First-principles data

Crystal, Space group, Functional, Remark, Formation energy [eV per atom], expt.
tetragonal Rb2SnH5F, #107, r2SCAN, -, -0.58, -
triclinic C16H22Br6F2N2Sn, #2, BEEF-vdW, -, -0.34, -
tetragonal Pb2ScO3F, #129, LAK, doubtful: it includes the strain energy of another functional's geometry, -2.50, -
hexagonal CdSe, -, r²SCAN+D3(BJ), -, -0.72, "formation enthalpy -136.6 kJ/mol (α, 298.15 K, emf)"
monoclinic Cu2SiS3, -, PET-MAD-S 1.6 (machine-learned potential), -, -0.57, -
orthorhombic PtCuPO2, #36, MACE-MPA-0 (machine-learned potential), -, -0.85, -
CdGeP2, P-4m2, HSE06, doubtful: it includes the strain energy of another functional's geometry, -0.07, CdGeP2 (I-42d): formation enthalpy -97.2 kJ/mol
Sr2Hf2ZrO8, C2/m, MACE-MPA-0 (machine-learned potential), -, -3.50, -
CdMg3O4, Pmm2, LDA, -, -2.46, -
rhombohedral Zr4MoN5, #166, r²SCAN+rVV10, doubtful: it includes the strain energy of another functional's geometry, -1.71, -
tetragonal CuBaOH, #129, HSE06, doubtful: it includes the strain energy of another functional's geometry, -1.18, -
orthorhombic CdRu2P, #63, PBEsol, -, -0.29, -
monoclinic Nb2Pt2Se5Te3, #6, r²SCAN+rVV10, doubtful: it includes the strain energy of another functional's geometry, -0.54, -
Au4MnGa, Cmmm, MACE-MPA-0 (machine-learned potential), -, -0.12, -
L12 TiPd3, Pm-3m, RPA@PBEsol, doubtful: it includes the strain energy of another functional's geometry, -0.69, TiPd3 (P63/mmc): formation enthalpy -260 kJ/mol
monoclinic CHP5O3, #9, r²SCAN+D3(BJ), -, -0.63, -